Simulation summary

CdF$_6$Pt (R$\bar{3}$m)
functional: DFT (PBE)
effective mass of electrons: 1.57 mₑ

rutile O$_2$Ti (P4$_2$/mnm), +2% uniaxial strain parallel to [100]
functional: hybrid DFT (HSE06)
calculated band gap: 3.4 eV
experimental value: unstrained O2Ti (rutile, P42/mnm): band gap = 3.05 eV

MoS$_4$Ta, two-dimensional (2D) nanosheet, fixed MoReS$_4$ cell
functional: PW91
DOS within ~0.2 eV of E$_F$: 0.530 states/eV per atom

PtNiRuSi₆ (#44)
functional: DFT (PBEsol)
D$_{calc}$: 6.652 g cm⁻³
mean nearest-neighbour distance: 2.367 Å
unit-cell parameter a: 3.888 Å
unit cell dimension b: 5.683 Å
c lattice constant: 11.83 Å
⟨d⟩ from the Pt site to its 8 NNs: 2.483 Å